Calculated properties

With DFT (PBEsol), we obtain for Hf2ZrNbO8 (Pmm2) a V/N of 10.8 Å³ per atom.
With vdW-DF-cx, we obtain for cubic CsPbBr3 (Pm-3m) a V/N of 41.5 Å³ per atom. Experimentally, it has a volume of 40.45 Å³/atom (diffraction).
With PET-OMat-S (machine-learned potential), we obtain for MgZnO2 (R-3m) (-0.75% biaxial strain in the (0001) plane) a V/N of 9.8 Å³ per atom.
With PET-OMat-S (machine-learned potential), we obtain for Ir2P (Fm-3m) a V/N of 14.6 Å³ per atom. Experimentally, it has a volume of 14.19 Å³/atom (diffraction).
Calculations on Na4Cd2CS2 (P4/mmm) with DFT (r2SCAN) yield a V/N of 20.7 Å³ per atom.
Calculations on N3NbTiV (Imm2, #44) (-1.5% uniaxial strain along [100]) with DFT (PBE) yield a V/N of 9.7 Å³ per atom.
With PET-OMat-S (machine-learned potential), we obtain for NZr (P63/mmc, #194) (+1.5% biaxial strain in the (10-10) plane) a V/N of 12.4 Å³ per atom. Experimentally, unstrained NZr (Fm-3m) has a volume of 11.99 Å³/atom (diffraction).
With DFT (PBE), we obtain for CMgNi3 (Pm-3m, #221) a V/N of 11.1 Å³ per atom.
With DFT (PBE), we obtain for HfN4Ti2Zr (R3m, #160) a V/N of 10.8 Å³ per atom.
With rev-vdW-DF2, we obtain for MoReS8W2 (P-6m2, #187) (at 2 GPa) a V/N of 17.2 Å³ per atom.
Calculations on ordered TiSi0.75Ge0.25 (P2/m, #10) (+0.5% biaxial strain in the (001) plane) with PET-OMat-S (machine-learned potential) yield a V/N of 15.2 Å³ per atom.
With DFT (PBEsol), we obtain for CsRbSn2Cl6 (P4/mmm) a V/N of 33.3 Å³ per atom.